DFT results

Cd2ZnO3 [Cc, #9] (pressure: 10 GPa) was studied in r2SCAN50, where its volume per atom equals 11.0 Å^3/atom.
BaAg2AlS4 [I222, #23] was studied in DFT (PBEsol), where its volume per atom equals 22.0 Å^3/atom.
Within PBEsol+D3, Li2GeSe3 [Imm2] (+2% biaxial strain in the (001) plane) is found to have a volume per atom of 23.2 Å^3/atom.
Within r2SCAN meta-GGA, VAg [P4/nmm, #129] (pressure: 16 GPa) is found to have a volume per atom of 14.1 Å^3/atom.
Sn2GeSi9 [P3m1, #156] (+2.4% uniaxial deformation along [0001]) was studied in HSE06 hybrid DFT, where its volume per atom equals 22.8 Å^3/atom.
ZnAl2O4 spinel (-0.75% uniaxial deformation along [111]) was studied in r2SCAN meta-GGA, where its volume per atom equals 9.4 Å^3/atom. Measurements on unstrained ZnAl2O4 (Fd-3m) find a volume of 9.44 Å³/atom (diffraction).
Within r2SCAN meta-GGA, LaYO2 [R-3m] (at 3 GPa) is found to have a volume per atom of 20.3 Å^3/atom.
Within r2SCAN meta-GGA, Sc2GaAlN4 [P4/mmm, #123] (+2.4% biaxial strain parallel to (001)) is found to have a volume per atom of 10.6 Å^3/atom.
Within r2SCAN meta-GGA, Ti6AgGa [P-6m2] is found to have a volume per atom of 16.6 Å^3/atom.
Within HISS, InAl3N2As2 [P3m1, #156] (pressure: 10 GPa) is found to have a volume per atom of 15.9 Å^3/atom.
Within DFT-LDA, In2GaAsSb2 [P-4m2, #115] (pressure: 2 GPa) is found to have a volume per atom of 28.7 Å^3/atom.
TiRuIrIn [F-43m, #216] was studied in PET-OMAD-S (machine-learned potential), where its volume per atom equals 15.2 Å^3/atom.
TaVNi6 [Cmmm, #65] was studied in HISS, where its volume per atom equals 11.2 Å^3/atom.
GeSb2Se2Te2 [R-3m, #166] (+2% biaxial strain parallel to (10-10)) was studied in PET-OMat-S (machine-learned potential), where its volume per atom equals 28.0 Å^3/atom.
Within MS-B86bl, SrMoIr [P4/nmm, #129] is found to have a volume per atom of 24.5 Å^3/atom.
CaNiCu2 [R3m, #160] was studied in DFT (PBEsol), where its volume per atom equals 17.1 Å^3/atom.